DFT results

In the lab, Si3N4 (P31c) shows a = 7.8 Å (α, hexagonal) and a density of 3.2 g/cm³ (α, 300 K). With DFT-PBE, we obtain for α-trisilicon tetranitride a cell length a of 7.810 Å, a cell parameter along the c axis of 5.660 Å, a crystallographic density D$_x$ of 3.116 g cm⁻³, an average nearest-neighbor distance of 1.740 Å and a minimum pair distance r$_{min}$ around Si sites of 1.733 Å.
With DFT-r2SCAN, we obtain for TiCoCuAl in Pmm2 a cell length a of 2.655 Å, a b-axis length of 3.860 Å, a cell parameter along the c axis of 5.060 Å, a crystallographic density D$_x$ of 6.320 g cm⁻³ and an average nearest-neighbor distance of 2.406 Å.
Calculations on ordered Ga$_{0.5}$Al$_{0.5}$N in P3m1 (+1% isotropic strain within the (0001) plane) with DFT-PBEsol yield a cell length a of 3.179 Å, a cell parameter along the c axis of 10.13 Å, a crystallographic density D$_x$ of 4.670 g cm⁻³, an average nearest-neighbor distance of 1.919 Å, a shortest bond length from Ga to its first coordination sphere of 1.941 Å and a longest Ga bond length in the first coordination shell of 1.967 Å.
Calculations on Hf2Zr4C3N3 in C2/m (-2.4% biaxial strain in the (100) plane) with DFT-PBE yield a cell length a of 10.48 Å, a b-axis length of 4.518 Å, a cell parameter along the c axis of 6.406 Å, a crystallographic density D$_x$ of 9.201 g cm⁻³, an average nearest-neighbor distance of 2.256 Å and a shortest bond length from Zr to its first coordination sphere of 2.259 Å.
With DFT-PBE, we obtain for ordered Ge$_{0.25}$Si$_{0.75}$ in P3m1 a cell length a of 3.903 Å, a cell parameter along the c axis of 6.446 Å, a crystallographic density D$_x$ of 3.064 g cm⁻³ and an average nearest-neighbor distance of 2.389 Å.
Calculations on ordered SrHf$_{0.5}$Ti$_{0.5}$O$_3$ in Amm2 with DFT-PBE yield a cell length a of 8.001 Å, a b-axis length of 5.765 Å, a cell parameter along the c axis of 5.819 Å, a crystallographic density D$_x$ of 6.156 g cm⁻³, an average nearest-neighbor distance of 2.087 Å and a shortest bond length from Sr to its first coordination sphere of 2.667 Å.
Measurements on K2NiF4 (I4/mmm) find a = 4.013, c = 13.088 Å (diffraction). With DFT-PBEsol, we obtain for Ruddlesden–Popper dipotassium nickel tetrafluoride a cell length a of 3.983 Å, a cell parameter along the c axis of 12.96 Å, a crystallographic density D$_x$ of 3.437 g cm⁻³, an average nearest-neighbor distance of 2.169 Å, a shortest bond length from Ni to its first coordination sphere of 1.989 Å and a longest Ni bond length in the first coordination shell of 1.992 Å.
In the lab, NiGe (Pnma) shows a = 5.4, b = 3.45, c = 5.85 Å (powder, X-ray diffraction, on the paper's own axes). Calculations on orthorhombic nickel monogermanide in Pnma with DFT-PBEsol yield a cell length a of 5.327 Å, a b-axis length of 3.430 Å, a cell parameter along the c axis of 5.745 Å, a crystallographic density D$_x$ of 8.309 g cm⁻³, an average nearest-neighbor distance of 2.325 Å and a shortest bond length from Ge to its first coordination sphere of 2.325 Å.
With DFT-PBE, we obtain for K$_2$FeCoSe$_4$ in C2 (-2.4% isotropic strain within the (001) plane) a cell length a of 7.118 Å, a b-axis length of 11.48 Å, a cell parameter along the c axis of 5.591 Å, a crystallographic density D$_x$ of 4.004 g cm⁻³, an average nearest-neighbor distance of 2.596 Å and a shortest bond length from Se to its first coordination sphere of 2.321 Å.
Calculations on SrCaBi in I4/mmm with DFT-PBEsol yield a cell length a of 4.918 Å, a cell parameter along the c axis of 17.32 Å, a crystallographic density D$_x$ of 5.341 g cm⁻³ and an average nearest-neighbor distance of 3.254 Å.
Calculations on Ti5Pt5Ge3Si2 in R3m (-1.2% biaxial strain in the (0001) plane) with DFT-PBEsol yield a cell length a of 4.111 Å, a cell parameter along the c axis of 51.51 Å, a crystallographic density D$_x$ of 9.838 g cm⁻³, an average nearest-neighbor distance of 2.525 Å, a shortest bond length from Ti to its first coordination sphere of 2.508 Å and a longest Ti bond length in the first coordination shell of 2.601 Å.
With DFT-PBEsol, we obtain for ordered In$_{0.2}$Ga$_{0.4}$Al$_{0.4}$N in R3m a cell length a of 3.208 Å, a cell parameter along the c axis of 39.67 Å, a crystallographic density D$_x$ of 5.330 g cm⁻³, an average nearest-neighbor distance of 1.932 Å, a shortest bond length from Al to its first coordination sphere of 1.862 Å and a longest Al bond length in the first coordination shell of 1.942 Å.
Calculations on TiCrN$_2$ in P$\bar{3}$m1 with DFT-PBEsol yield a cell length a of 2.955 Å, a cell parameter along the c axis of 14.10 Å, a crystallographic density D$_x$ of 5.975 g cm⁻³ and an average nearest-neighbor distance of 2.058 Å.
With DFT-PBE, we obtain for HfSiC$_2$ in R3m a cell length a of 3.310 Å, a cell parameter along the c axis of 16.79 Å, a crystallographic density D$_x$ of 7.211 g cm⁻³, an average nearest-neighbor distance of 1.976 Å, a shortest bond length from Hf to its first coordination sphere of 2.108 Å and a longest Hf bond length in the first coordination shell of 2.225 Å.
When unstrained MnNiO3 (ilmenite, R-3) is measured, a = 4.905 Å (298 K). Calculations on ilmenite-type MnNiO$_3$ in R$\bar{3}$ (-0.8% isotropic strain within the (0001) plane) with DFT-PBEsol yield a cell length a of 4.813 Å, a cell parameter along the c axis of 13.48 Å, a crystallographic density D$_x$ of 5.954 g cm⁻³, an average nearest-neighbor distance of 1.874 Å, a shortest bond length from Mn to its first coordination sphere of 1.858 Å and a longest Mn bond length in the first coordination shell of 1.941 Å.
Measurements on LaVO3 (Pnma) find a = 5.556, b = 7.849, c = 5.553 Å (diffraction, on the paper's own axes). With DFT-PBE, we obtain for LaVO3 in Pnma (no spin) a cell length a of 5.529 Å, a b-axis length of 7.790 Å, a cell parameter along the c axis of 5.515 Å, a crystallographic density D$_x$ of 6.650 g cm⁻³ and an average nearest-neighbor distance of 2.077 Å.
Calculations on CoPt$_2$RuSi$_4$ in Pm (under 6 GPa) with DFT-r2SCAN yield a cell length a of 5.394 Å, a b-axis length of 3.272 Å, a cell parameter along the c axis of 6.085 Å, a crystallographic density D$_x$ of 10.24 g cm⁻³, an average nearest-neighbor distance of 2.332 Å and a shortest bond length from Si to its first coordination sphere of 2.274 Å.
Calculations on Sr$_2$ZrRuO$_6$ in P4/mmm with DFT-PBEsol yield a cell length a of 5.688 Å, a cell parameter along the c axis of 3.997 Å, a crystallographic density D$_x$ of 5.953 g cm⁻³, an average nearest-neighbor distance of 2.150 Å, a shortest bond length from Ru to its first coordination sphere of 1.967 Å and a longest Ru bond length in the first coordination shell of 1.998 Å.
With PBE+D3(BJ), we obtain for MoReS$_2$Te$_2$ in P3m1 (uniaxially strained by -0.8% along [0001]) a cell length a of 3.286 Å, a cell parameter along the c axis of 12.77 Å, a crystallographic density D$_x$ of 8.364 g cm⁻³, an average nearest-neighbor distance of 2.504 Å, a shortest bond length from Re to its first coordination sphere of 2.361 Å and a longest Re bond length in the first coordination shell of 2.361 Å.
Measurements on unstrained TiO2 (phase not stated) find a density of 4.26 g/cm³ (theoretical density). Calculations on TiO2 in P3121 (+1% uniaxial strain along [11-20]) with DFT-r2SCAN yield a cell length a of 5.713 Å, a cell parameter along the c axis of 6.243 Å, a crystallographic density D$_x$ of 2.241 g cm⁻³, an average nearest-neighbor distance of 1.809 Å, a shortest bond length from Ti to its first coordination sphere of 1.808 Å and a longest Ti bond length in the first coordination shell of 1.811 Å.
With DFT-PBEsol, we obtain for PdNiSi$_2$ in Pmc2$_1$ (uniaxially strained by -2.4% along [100]) a cell length a of 3.295 Å, a b-axis length of 5.910 Å, a cell parameter along the c axis of 5.391 Å, a crystallographic density D$_x$ of 7.002 g cm⁻³, an average nearest-neighbor distance of 2.327 Å and a shortest bond length from Si to its first coordination sphere of 2.301 Å.
Calculations on ordered In$_{0.5}$Al$_{0.5}$Sb in Cm (uniaxially strained by -1% along [010]) with DFT-PBEsol yield a cell length a of 22.27 Å, a b-axis length of 4.048 Å, a cell parameter along the c axis of 7.099 Å, a crystallographic density D$_x$ of 6.335 g cm⁻³, an average nearest-neighbor distance of 2.877 Å and a shortest bond length from Sb to its first coordination sphere of 2.815 Å.
With DFT-r2SCAN, we obtain for NaLaZr$_2$O$_6$ in Pmma (+1.2% isotropic strain within the (010) plane) a cell length a of 5.837 Å, a b-axis length of 8.091 Å, a cell parameter along the c axis of 5.799 Å, a crystallographic density D$_x$ of 5.340 g cm⁻³, an average nearest-neighbor distance of 2.148 Å and a shortest bond length from O to its first coordination sphere of 2.023 Å.
Calculations on Pt$_2$Ge in P6$_3$/mmc (under 6 GPa) with DFT-PBEsol yield a cell length a of 4.253 Å, a cell parameter along the c axis of 5.649 Å, a crystallographic density D$_x$ of 17.36 g cm⁻³, an average nearest-neighbor distance of 2.579 Å and an avg. 1NN shell distance (Pt site) of 2.786 Å.
Calculations on Sm$_2$MnRhO$_6$ in P2$_1$/c with PBE+U yield a cell length a of 5.457 Å, a b-axis length of 5.861 Å, a cell parameter along the c axis of 9.195 Å and a β angle of the conventional unit cell of 124.7 deg.
With PBE+D3(BJ), we obtain for ordered InSe$_{0.5}$S$_{0.5}$ in R3m (under 6 GPa) a cell length a of 3.804 Å, a cell parameter along the c axis of 23.09 Å, a crystallographic density D$_x$ of 5.863 g cm⁻³, an average nearest-neighbor distance of 2.538 Å, a shortest bond length from S to its first coordination sphere of 2.496 Å and a longest S bond length in the first coordination shell of 2.496 Å.
Calculations on CdIn$_2$Se$_2$Te$_2$ in C2 (uniaxially strained by -3% along [100]) with DFT-PBE yield a cell length a of 8.394 Å, a b-axis length of 12.35 Å, a cell parameter along the c axis of 6.112 Å, a crystallographic density D$_x$ of 5.411 g cm⁻³, an average nearest-neighbor distance of 2.698 Å and a shortest bond length from Te to its first coordination sphere of 2.812 Å.
Calculations on Li$_2$MnCl$_4$ in Fmmm with DFT-PBE yield a cell length a of 7.265 Å, a b-axis length of 7.267 Å, a cell parameter along the c axis of 10.48 Å, a crystallographic density D$_x$ of 2.529 g cm⁻³, an average nearest-neighbor distance of 2.524 Å and a shortest bond length from Li to its first coordination sphere of 2.574 Å.
Calculations on ordered Cd$_{0.75}$Zn$_{0.25}$Se in Cm (-2% isotropic strain within the (010) plane) with DFT-PBEsol yield a cell length a of 15.33 Å, a b-axis length of 4.313 Å, a cell parameter along the c axis of 7.173 Å, a crystallographic density D$_x$ of 5.684 g cm⁻³, an average nearest-neighbor distance of 2.525 Å and a shortest bond length from Cd to its first coordination sphere of 2.586 Å.
With DFT-PBEsol, we obtain for InNaO in P4/mmm a cell length a of 3.348 Å, a cell parameter along the c axis of 4.432 Å, a crystallographic density D$_x$ of 5.142 g cm⁻³, an average nearest-neighbor distance of 2.266 Å, a shortest bond length from O to its first coordination sphere of 2.216 Å and a longest O bond length in the first coordination shell of 2.367 Å.
Experimentally, Al2SiO5 (Pnnm) has a = 7.792, b = 7.896, c = 5.553 Å (back-reflection Weissenberg X-ray, on the paper's own axes). Experimentally, unstrained Al2SiO5 (andalusite, Pnnm) has a density of 3.15 g/cm³ (specific gravity of mineral). With DFT-PBEsol, we obtain for andalusite (Al$_2$SiO$_5$) (uniaxially strained by +3% along [001]) a cell length a of 7.702 Å, a b-axis length of 7.871 Å, a cell parameter along the c axis of 5.751 Å, a crystallographic density D$_x$ of 3.087 g cm⁻³, an average nearest-neighbor distance of 1.714 Å and a shortest bond length from O to its first coordination sphere of 1.630 Å.
Calculations on TiTaWSi$_6$ in P2 (uniaxially strained by -3% along [001]) with DFT-r2SCAN yield a cell length a of 4.690 Å, a b-axis length of 6.527 Å, a cell parameter along the c axis of 4.574 Å, a crystallographic density D$_x$ of 7.881 g cm⁻³, an average nearest-neighbor distance of 2.528 Å and a shortest bond length from W to its first coordination sphere of 2.562 Å.